Simulation summary

Within DFT-LDA, Mn₃Ge (P6₃/mmc) is found to have a magnetic moment of 0.91 Bohr magnetons per atom. In the lab, Mn3Ge (D0_22, I4/mmm) shows a saturation moment per atom of 0.23 μB (298 K, composition Mn3.4Ge).
Within MGGAC, β-cobalt (-3% strain along [001], no Poisson relaxation) is found to have a near-Fermi-level density of states (DOS, window half-width ≈ 0.2 eV) of 0.573 states/eV per atom, an average Fermi velocity of 5.590 10⁵ m/s, a spin polarization P close to the Fermi level of -57.25 % and a largest single-site spin moment (m_max) of 1.856 μB. When Co (cubic close-packed (fcc), nanocrystalline, Fm-3m) is measured, the ordered moment is 1.8 μB (film, 21.6 nm, for Co, 300 K, SQUID magnetometry).
InAu₂Fe (Pmmm) was studied in DFT-LDA, where its mL (most magnetic element) equals 0.062 μB, its ν_VRH equals 0.375, its longitudinal sound velocity vl (polycrystalline) equals 3.811 km/s, its transverse acoustic velocity vT in polycrystalline form equals 1.705 km/s and its ΘD (elastic) equals 227.3 K.
BaBiCuTe2Se (Cmc21) was studied in PET-OMat-S (machine-learned potential), where its G_VRH equals 15.25 GPa, its Young's modulus (Voigt–Reuss–Hill average) equals 39.78 GPa, its ν_VRH equals 0.304, its longitudinal sound velocity vl (polycrystalline) equals 2.867 km/s, its transverse acoustic velocity vT in polycrystalline form equals 1.522 km/s and its ΘD (elastic) equals 160.7 K.
Within SCAN+rVV10, φ-AgIn2 (I4/mcm) (+1.5% uniaxial strain along [001]) is found to have a theoretical band gap of 0.00 eV. In the lab, unstrained AgIn2 (C16, I4/mcm) shows a band gap of 0 eV (a metal, no gap).
Cs2PdHgBr6 (I4/mmm) (-1% uniaxial strain along [100]) was studied in GW (G0W0@PBEsol), where its theoretical lowest direct band-gap energy E_dir equals 2.231 eV.
RbLi2BrCl2 (Immm) was studied in HSE, where its theoretical lowest direct band-gap energy E_dir equals 6.124 eV.
W₅Ti₄ (P-3m1) was studied in PET-OMAD-S (machine-learned potential), where its formation enthalpy equals 0.01 eV/atom.
Within GGA-PBEsol, CuOF (C2/m) (fixed AgOF cell) (remark: doubtful: the gap is so narrow that the bands may be crossed or inverted) is found to have a theoretical band gap of 0.07 eV.
C₂ClNO (P-1) (at a pressure of 1 GPa) was studied in MGGAC, where its average electron effective mass equals 3.57 mₑ.
Within GGA-PBEsol, Bi₂Sr₅OS (P4/mmm) is found to have a formation enthalpy of -1.61 eV/atom.
Bi₂Te₃O₁₀ (C2/c) ((001)-plane biaxial strain: -2.25%, cell clamped out of plane) was studied in HSE, where its theoretical lowest direct band-gap energy E_dir equals 3.999 eV.
Mg2Cu3SbO6 (R-3c) (-2.4% biaxial strain in the (10-10) plane, other dimensions held) was studied in r²SCAN, where its theoretical band gap equals 1.66 eV.
IrNb₅ (Cmmm) (at a pressure of 4 GPa) was studied in HSE, where its near-Fermi-level density of states (DOS, window half-width ≈ 0.2 eV) equals 0.410 states/eV per atom.
W2CoB2 (P4/mbm) was studied in MS-B86bl, where its near-Fermi-level density of states (DOS, window half-width ≈ 0.2 eV) equals 0.476 states/eV per atom.
CB₄Cl₆O (R3m) was studied in optB88-vdW, where its average electron effective mass equals 2.77 mₑ.
Within Stillinger-Weber (force field), CdHgSeTe (Pmm2) (+3% biaxial strain in the (010) plane, other dimensions held) is found to have a strain energy of 18.18 meV per atom and an average in-plane stress (tensile positive) of 2.990 GPa.
Mg₂GeS₄ (P-3m1) (fixed Mg₂SiS₄ cell) was studied in MACE-MPA-0 (machine-learned potential), where its G_VRH equals 25.98 GPa, its Young's modulus (Voigt–Reuss–Hill average) equals 68.56 GPa, its elastic constant C11 equals 88.69 GPa, its elastic constant C12 equals 48.44 GPa, its elastic constant C13 equals 40.72 GPa and its elastic constant C33 equals 141.0 GPa.
Within GFN1-xTB (tight binding), CGeSi₃ (Imm2) is found to have a volume per atom of 17.2 Å³/atom.
Within HSE, Pd3Au2Ga2 (C2/m) (-1% uniaxial strain along [001]) (remark: doubtful: the cells may differ in a second way, such as a distortion that only some of them made, so their differences needn't come from the stated change) is found to have a near-Fermi-level density of states (DOS, window half-width ≈ 0.2 eV) of 0.270 states/eV per atom, a strain energy of -2.395 meV per atom and an axial stress under uniaxial loading (tensile positive) of 0.414 GPa.
Within r²SCAN+D3(BJ), C8H18N2Se4 (C2/m) (on the lattice of C8H18N2S4) is found to have a theoretical lowest direct band-gap energy E_dir of 1.686 eV.
Within GGA-PBEsol, CoTa₃ (Cmcm) is found to have a min. optical phonon freq. at Γ (imag. as negative) of 54.20 cm^-1.
Within OFR2, Ni₄Y₃Ge₄ (Immm) (remark: doubtful: it includes the strain energy of another functional's geometry) is found to have a formation enthalpy of -0.76 eV/atom.
Within GGA-PBEsol, RuFeZn4 (Pmmm) is found to have a volume per atom of 13.0 Å³/atom.
chlorine azide (N₃Cl) (Cmc2₁) (at a pressure of 4 GPa) was studied in TASK, where its average electron effective mass equals 1.59 mₑ.
CuLiPt₂Mn₄ (C222) was studied in SevenNet-l3i5 (machine-learned potential) (remark: without LO-TO splitting), where its highest-frequency Γ mode without LO–TO splitting equals 428 cm^-1.
AgTmSe₂ (P-42₁m) was studied in HSE, where its largest single-site spin moment (m_max) equals 1.937 μB.
C₈H₁₈N₄O₆ (P2₁/c) (at a pressure of 0.5 GPa) was studied in r²SCAN+D3(BJ) (remark: doubtful), where its average electron effective mass equals 4.43 mₑ.
CdCuNaS₂ (P3m1) (at a pressure of 6 GPa) was studied in HSE, where its average electron effective mass equals 0.22 mₑ.
Au₇Ge (Fm-3m) was studied in r²SCAN, where its volume per atom equals 17.7 Å³/atom.
CrTiHf₂N₄ (Imma) was studied in BEEF-vdW, where its magnetic moment equals 0.18 Bohr magnetons per atom.
AgCuBr6 (P312) was studied in PET-MAD-S 1.6 (machine-learned potential), where its elastic constant C11 equals 26.59 GPa, its elastic constant C12 equals 36.37 GPa, its elastic constant C13 equals 25.05 GPa, its elastic constant C33 equals 46.27 GPa and its elastic constant C44 equals -3.49 GPa.